Simulation summary

Co (Fd3̄m) by EAM (force field) → volume 12.2 Å³ per atom [experiment: Co (Fm-3m): volume = 11.13 Å³/atom (diffraction)]
Ga₂BiSb (P4mm) by DFT-PBE → volume 26.8 Å³ per atom